Simulation summary

Crystal	Space group	Case	Functional	Remark	Mean atomic volume [Å³ per atom]	experimental value
AlAs$_2$Ga$_4$P$_3$	R3m, #160	under biaxial strain of +1.5% in the (10-10) plane	MACE-MPA-0+D3(BJ) (machine-learned potential)	-	21.6	-
CsKS2	Imm2	-	AM05	-	37.5	-
KZrF5	Immm	-0.5% biaxial strain in the (001) plane	DFT-r2SCAN	-	20.0	unstrained KZrF5 (P-1): volume = 13.64 Å³/atom (293 K, diffraction)
V$_2$CuAl intermetallic	P4/mmm, #123	-	HISS	-	12.9	-
CdHgS2	I-42d	+0.5% biaxial strain in the (100) plane	Stillinger-Weber (force field)	-	25.1	-
WPt$_5$ intermetallic	P-62m, #189	pressure: 4.5 GPa	DFT (LDA)	-	14.5	-
O$_{18}$Se$_3$Te$_5$	R3, #146	-	r2SCAN+D3(BJ)	-	13.5	-
HgZn3S4	P3m1	-	PBEsol+U	-	20.0	-
Ge$_5$Se$_5$SnTe	P3m1, #156	pressure: 1 GPa	PET-OMAD-S (machine-learned potential)	-	22.8	-
MgLuZn intermetallic	P-62m, #189	-	DFT (LDA)	-	20.0	-
gallium antimonide GaSb	-	-	DFT-r2SCAN	-	28.8	-
CaCuFTe	P4/nmm, #129	under biaxial strain of +0.75% in the (001) plane	PBEsol+SOC	-	18.3	-
CH4	C2/c	-	rVV10	-	8.7	-
BrCl$_3$CsMgRb	I4mm, #107	under biaxial strain of +3% in the (001) plane	DFT-r2SCAN	-	32.8	-
cadmium mercury telluride CdHgTe$_2$	I-42d, #122	-	DFT-r2SCAN	-	35.4	-
RhPt$_2$Zn intermetallic	Cmmm, #65	under biaxial strain of -4.5% in the (001) plane	rev-vdW-DF2	-	14.1	-
Al$_4$As$_4$HgS	R3m, #160	-	DFT-PBEsol	-	23.2	-
Hf2Ge	I4/mcm	-	MS0	-	18.8	-
MgFePt$_2$ intermetallic	P4/mmm, #123	under biaxial strain of +1% in the (001) plane	SevenNet-l3i5 (machine-learned potential)	doubtful: it relaxed to a cell whose proportions differ from the given one's by over 8%	14.5	-
Sc$_2$SeTe	R3m, #160	-	DFT-PBEsol	-	21.8	-
nickel rhodium fluoride NiRhF$_6$	R-3, #148	under biaxial strain of -2.4% in the (0001) plane	PET-OMat-S (machine-learned potential)	-	12.2	-
Cu$_2$GeMgSe$_3$Te	Cm, #8	-	DFT-r2SCAN	-	24.0	-
L12 Rh$_3$V	-	-	DFT-HSE06	-	13.2	volume = 13.66 Å³/atom (diffraction)
K$_3$RbMg$_4$Bi$_4$ intermetallic	I4mm, #107	-	DFT-r2SCAN	-	34.3	-
KNa2P	Fm-3m	-	MN15	-	23.8	-
MgZnSe2	P-4m2	at 4 GPa	DFT-HSE06	-	23.2	-
O$_8$Sb$_2$Sr$_3$	R-3m, #166	-	PET-OMAD-S (machine-learned potential)	-	15.6	-
MoIrGe	Imma	-	DFT-HSE06	-	14.7	-
Sc$_2$Cu$_3$Zn intermetallic	P-3m1, #164	-	DFT-r2SCAN	-	15.4	-
lutetium silicide LuSi$_2$	I4$_1$/amd, #141	-	DFT-r2SCAN	-	18.2	LuSi2 (P6/mmm): volume = 16.44 Å³/atom (diffraction)
iridium silicide Ir$_2$Si	Fm-3m, #225	-	MACE-MPA-0 (machine-learned potential)	-	15.1	-
Al$_5$As$_3$InP$_3$	P3m1, #156	under biaxial strain of -3% in the (0001) plane	PET-OMAD-S (machine-learned potential)	-	21.5	-